Computed values

Compound & Space group & Functional & Volume [Å³ per atom] & expt. \\
\hline
C13H10FNO4S & Pc & r2SCAN+rVV10 & 9.8 & - \\
cubic langbeinite Rb2Cd2(SO4)3 & - & r2SCAN & 14.8 & volume = 14.76 Å³/atom (293 K, diffraction) \\
Y5Ga2As & I4/mcm & r2SCAN & 25.1 & - \\
WMoTe2Se2 & P3m1 & r2SCAN+rVV10 & 23.0 & - \\
Na3MnH7 & Fmm2 & r2SCAN & 9.6 & - \\
Ba3Ni7B2 & R-3m & r2SCAN & 15.6 & - \\
CuNpBr6 & C2 & r2SCAN+U+rVV10 & 31.9 & - \\
Ba3Pd7Ge4 & C2/m & r2SCAN & 22.0 & - \\
Mg2Ag8Ga & C2/m & r2SCAN & 17.3 & - \\
LaAg2Ga2 & P4/nmm & r2SCAN & 21.2 & - \\
Fr2NaPuI6 & Fm-3m & r2SCAN+U & 48.0 & - \\
SrCuSn2 & Cmcm & r2SCAN & 25.5 & volume = 25.24 Å³/atom (diffraction) \\
filled skutterudite SrPt4Ge12 & - & r2SCAN & 19.2 & - \\
Na8PbSi6O18 & R-3m & r2SCAN & 12.3 & - \\
ScMnPd2 & Fm-3m & r2SCAN & 16.4 & - \\
metascolecite (CaAl2Si3O10·2H2O) & - & r2SCAN & 12.6 & - \\